{"compound": "pyrochlore Lu2Ti2O7", "space_group": "Fd-3m, no. 227", "method": "r2SCAN", "atomic volume [Å^3/atom]": 11.5}
{"compound": "Fe2Rh3Cu", "space_group": "P-3m1", "method": "PBEsol", "atomic volume [Å^3/atom]": 12.8}
{"compound": "MnCo4Te6", "space_group": "R-3", "method": "r2SCAN", "remark": "not the ground state; doubtful", "atomic volume [Å^3/atom]": 20.6}
{"compound": "Ta6Mo2W3Co", "space_group": "Immm, no. 71", "method": "HSE12", "atomic volume [Å^3/atom]": 16.3}
{"compound": "BaTa2O6", "space_group": "C2/m", "method": "PBEsol", "atomic volume [Å^3/atom]": 15.5}
{"compound": "Sn6Se5", "space_group": "C2/m", "method": "PBEsol", "atomic volume [Å^3/atom]": 25.9}
{"compound": "MgNiO2", "space_group": "P-6m2", "method": "rigid-ion Morse (force field)", "atomic volume [Å^3/atom]": 11.1}
{"compound": "HfZrTaTe6", "space_group": "Cm, no. 8", "method": "rVV10", "atomic volume [Å^3/atom]": 30.2}
{"compound": "RbScTe2", "space_group": "R-3m, no. 166", "method": "HSE06", "atomic volume [Å^3/atom]": 34.2}
{"compound": "ordered Sc2Zn3Si0.5Ge0.5", "space_group": "Fmm2, no. 42", "method": "PBEsol", "atomic volume [Å^3/atom]": 16.5}
{"compound": "TiCoAl5", "space_group": "P4/mmm, no. 123", "method": "PET-OMat-S (machine-learned potential)", "atomic volume [Å^3/atom]": 15.4}
{"compound": "CaCu3Si3GeO12", "space_group": "R-3, no. 148", "method": "r2SCAN+rVV10", "atomic volume [Å^3/atom]": 8.6}
{"compound": "Li8SrCaBi4", "space_group": "P2/m", "method": "PBEsol", "atomic volume [Å^3/atom]": 23.4}
{"compound": "AsSe2", "space_group": "C2/m, no. 12", "method": "HSE06+D3", "atomic volume [Å^3/atom]": 25.1}
{"compound": "Cu2ZnSnSe4", "space_group": "C2, no. 5", "expt.": "Cu2ZnSnSe4 (I-42m): volume = 22.93 Å³/atom (diffraction)", "method": "PBEsol+D3(BJ)", "atomic volume [Å^3/atom]": 22.6}
{"compound": "IrCo", "space_group": "P-3m1", "method": "PBEsol", "atomic volume [Å^3/atom]": 12.5}
{"compound": "ordered Rb2KAs0.25P0.75", "space_group": "Imm2, no. 44", "method": "MACE-MPA-0 (machine-learned potential)", "atomic volume [Å^3/atom]": 39.8}
{"compound": "PdSeI2", "space_group": "P-1, no. 2", "method": "PET-MAD-S 1.6 (machine-learned potential)", "atomic volume [Å^3/atom]": 31.6}
{"compound": "Ir5Cu2", "space_group": "Immm, no. 71", "method": "PET-OMAD-S (machine-learned potential)", "atomic volume [Å^3/atom]": 13.4}
{"compound": "MgZn3Se2Te2", "space_group": "Pmm2", "method": "optPBE-vdW", "atomic volume [Å^3/atom]": 27.7}
{"compound": "Pt3Sn", "space_group": "P63/mmc, no. 194", "expt.": "Pt3Sn (Pm-3m): volume = 16.00 Å³/atom (diffraction)", "method": "r2SCAN", "atomic volume [Å^3/atom]": 16.4}
{"compound": "Ir2AuZn3", "space_group": "P4/mmm, no. 123", "method": "PET-MAD-S 1.6 (machine-learned potential)", "atomic volume [Å^3/atom]": 14.1}
{"compound": "Pt2AuGa2", "space_group": "P4/mbm, no. 127", "method": "PET-MAD-S 1.6 (machine-learned potential)", "atomic volume [Å^3/atom]": 15.9}
{"compound": "Ba2SrB2O6", "space_group": "C2/m", "method": "N12", "atomic volume [Å^3/atom]": 14.4}